Simulation summary

At the PBEsol level, Rb2AsSnH (P21/m) shows a Debye temperature from elastic wave velocities of 155.0 K.

At the PET-OMat-S (machine-learned potential) level, SrAg2AlSe4 (I222, orthorhombic) shows an average volume per atom of 25.3 Å³ per atom.

At the PBEsol level, KCN (Cc, monoclinic) shows a calculated energy band gap of 5.22 eV.

At the HSE06 level, Ba2Ga3Al4Ge (P-4m2) shows a N(E) within ~0.2 eV of EF of 0.172 states/eV per atom.

At the AM05 level, InB3N3P (Amm2, orthorhombic) shows a N(E) within ~0.2 eV of EF of 0.326 states/eV per atom.

At the optB88-vdW level, GaSiP (R3m, rhombohedral) shows a hole conductivity effective mass (directional harmonic mean) of 0.237 m0, a G_VRH of 54.75 GPa, a polycrystalline Young's modulus (Hill) of 133.0 GPa, an elastic tensor component C11 of 156.0 GPa and an elastic tensor component C12 of 44.37 GPa.

At the QSGW level, ordered Si0.5Ge0.5O2 (I-4, tetragonal) shows a calculated minimum direct energy gap of 9.800 eV and a median ħω of optical transitions of 17.35 eV.

At the HSE06 level, CrHfF6 (I4/mmm, tetragonal) (ferromagnetic (001) planes stacked antiferromagnetically) shows a net spin moment of 0.00 μB per atom.

According to r²SCAN, BaGe3O4 (P-62c, hexagonal) (lattice parameters set to BaSn3O4 values) has a hole conductivity effective mass (directional harmonic mean) of 1.096 m0, a G_VRH of 15.52 GPa, a polycrystalline Young's modulus (Hill) of 35.10 GPa, an elastic tensor component C11 of 18.53 GPa and an elastic tensor component C12 of 10.30 GPa.

According to revTPSS, Ti6RuTeSe (P-6, hexagonal) has a N(E) within ~0.2 eV of EF of 1.031 states/eV per atom.

At the MACE-MPA-0 (machine-learned potential) level, CrPt6Sb (P4/mmm, tetragonal) shows a B0 of 203 GPa.

At the r²SCAN level, TiSn3S8 (R-3m) shows a lattice parameter a of 7.371 Å, a unit-cell edge length c of 17.49 Å, a mass density of 3.998 g/cm^3, a mean nearest-neighbour (NN) spacing of 2.511 Å, a shortest Ti–neighbor distance in the first coordination shell of 2.470 Å and a maximum distance from Ti to its first-shell neighbors of 2.470 Å.

At the LDA level, NiAs-type IrSn (P63/mmc) (at 3 GPa) shows a N(E) within ~0.2 eV of EF of 0.381 states/eV per atom and an average Fermi velocity of 7.970 10⁵ m/s.

At the HSE06 level, MoNi7 (P-6m2) shows an average volume per atom of 11.0 Å³ per atom.

According to PET-OMat-S (machine-learned potential), CoPdNi4 (C2/m, monoclinic) (remark: without LO-TO splitting) has an ω_max(Γ) of 278 cm^-1.

At the PBEsol level, CrRu2 (C2/m, monoclinic) (biaxially strained by -2.4% in the (001) plane) shows a N(E) within ~0.2 eV of EF of 1.012 states/eV per atom, a total energy per atom referenced to zero strain of 30.89 meV atom⁻¹ and an average in-plane stress (tensile positive) of -16.19 GPa.

According to LDA, BaTiO3 (Pm-3m, cubic) (pressure: 12 GPa) has an average volume per atom of 11.6 Å³ per atom. When BaTiO3 (Pm-3m) at ambient pressure is measured, the volume is 13.14 Å³/atom (298 K, diffraction).

At the mBEEF level, Ti2VW3 (P4/mmm, tetragonal) shows a N(E) within ~0.2 eV of EF of 1.401 states/eV per atom.

At the HSE06+D3 level, LuCl3 (Pmmn, orthorhombic) shows an absorption edge at α = 10 μm⁻¹ of 5.745 eV, an optical reflectivity at a wavelength of 589 nm of 7.728 %, a refractive index n (λ = 589 nm) of 1.770, an imaginary refractive index (589 nm) of 0.000, a refractive index n (λ = 193 nm) of 2.043 and an imaginary refractive index (193 nm) of 0.144.

According to PBEsol, AuAgCl6 (P312) (at 1 GPa) has an average volume per atom of 22.1 Å³ per atom.

According to MACE-MPA-0 (machine-learned potential), TaV3Co4Ge4 (P-1) has a B0 of 199 GPa.

According to r²SCAN, Zn2MoO4 (C2/c, monoclinic) (under uniaxial strain of -1.2% in the [010] direction) has an average volume per atom of 13.2 Å³ per atom.

According to MS-PBEl, Fe3Co4Si (P4/mmm, tetragonal) has a net spin moment of 1.91 μB per atom.

At the LDA level, Pd6FeAl2 (Fmmm, orthorhombic) shows a net spin moment of 0.41 μB per atom.

At the r²SCAN level, SrCu2SiS4 (P-42c, tetragonal) (remark: doubtful) shows an electron effective mass m* of 0.30 m0.

According to PBEsol, Ir7Ni3 (C2/m, monoclinic) (biaxially strained by +2.25% in the (001) plane) has a maximum distance from Ir to its first-shell neighbors of 2.737 Å and a strain component in the direction normal to (001) of -1.738 %.

According to r²SCAN, CoNi3TaGe (P3m1, trigonal) (remark: doubtful: it includes the strain energy of another functional's geometry) has a formation energy per atom of -0.16 eV atom⁻¹.

At the r²SCAN level, In2Al3N5 (C2/m) (-1% biaxial strain in the (001) plane) shows a lattice parameter a of 9.968 Å, a cell length b of 3.011 Å, a unit-cell edge length c of 7.581 Å, a mass density of 6.318 g/cm^3, a mean nearest-neighbour (NN) spacing of 2.054 Å and a shortest Al–neighbor distance in the first coordination shell of 1.988 Å.

At the MACE-MPA-0 (machine-learned potential) level, Hf11Ru (Immm, orthorhombic) (under biaxial strain of -3.6% in the (010) plane, other dimensions fixed) shows a total energy per atom referenced to zero strain of 46.93 meV atom⁻¹ and an average in-plane stress (tensile positive) of -10.25 GPa.

At the PBEsol+D3(BJ) level, KLiTlP (R3m, rhombohedral) shows a hole conductivity effective mass (directional harmonic mean) of 0.463 m0, a G_VRH of 16.16 GPa, a polycrystalline Young's modulus (Hill) of 40.64 GPa, an elastic tensor component C11 of 57.42 GPa and an elastic tensor component C12 of 20.30 GPa.

According to MACE-MPA-0 (machine-learned potential), MnFeCo3Pt3 (P4mm) has a G_VRH of 88.28 GPa, a polycrystalline Young's modulus (Hill) of 231.5 GPa, an elastic tensor component C11 of 282.4 GPa, an elastic tensor component C12 of 166.3 GPa, an elastic tensor component C13 of 168.1 GPa and an elastic tensor component C33 of 267.6 GPa.

According to r²SCAN, Zr5S4 (I4/m, tetragonal) (pressure: 5 GPa) has a lattice parameter a of 10.02 Å, a unit-cell edge length c of 3.513 Å, a mass density of 5.504 g/cm^3, a mean nearest-neighbour (NN) spacing of 2.638 Å, a shortest S–neighbor distance in the first coordination shell of 2.629 Å and a maximum distance from S to its first-shell neighbors of 2.710 Å.